r2SCAN run on NiRu5 [Amm2] finished: mean atomic volume = 13.1 Å3/atom
r2SCAN+rVV10 run on C11H9Br3Cu2N2O2 [P-1] finished: mean atomic volume = 12.1 Å3/atom
r2SCAN+rVV10 run on C6H6N4O3Pb [P-1] finished: mean atomic volume = 10.2 Å3/atom [lab value: volume = 10.57 Å³/atom (150 K, diffraction)]
r2SCAN+rVV10 run on Rb2PtH2 [I4/mmm] finished: mean atomic volume = 25.8 Å3/atom
r2SCAN run on Ca3Au2Ge3 [Cmcm] finished: mean atomic volume = 22.1 Å3/atom
r2SCAN+rVV10 run on C4H7N2O3PZn [P212121] finished: mean atomic volume = 9.8 Å3/atom [lab value: volume = 10.21 Å³/atom (100 K, diffraction)]
r2SCAN run on Ga2PdSr2 [C2/m] finished: mean atomic volume = 26.2 Å3/atom
r2SCAN+U run on V2CuCaO7 [P2/c] finished: mean atomic volume = 13.8 Å3/atom [lab value: volume = 13.67 Å³/atom (diffraction)]
r2SCAN run on Ga2Cu6Ca3 [Im-3m] finished: mean atomic volume = 17.5 Å3/atom
r2SCAN run on Y5CN4 [R-3m] finished: mean atomic volume = 15.1 Å3/atom
r2SCAN run on Pd2ZrP2 [P-3m1] finished: mean atomic volume = 16.6 Å3/atom
r2SCAN run on ordered Rb1.5Na0.5ZnF4 [P-3m1] finished: mean atomic volume = 17.3 Å3/atom
r2SCAN run on ZnFeGe4 [I4/mcm] finished: mean atomic volume = 15.5 Å3/atom
r2SCAN+rVV10 run on PuCe2Rb3Te6 [C2/m] finished: mean atomic volume = 39.4 Å3/atom
r2SCAN run on Ba2Pd2In [C2/c] finished: mean atomic volume = 28.3 Å3/atom
r2SCAN run on Ga2Ag6Ca [P4/mmm] finished: mean atomic volume = 18.9 Å3/atom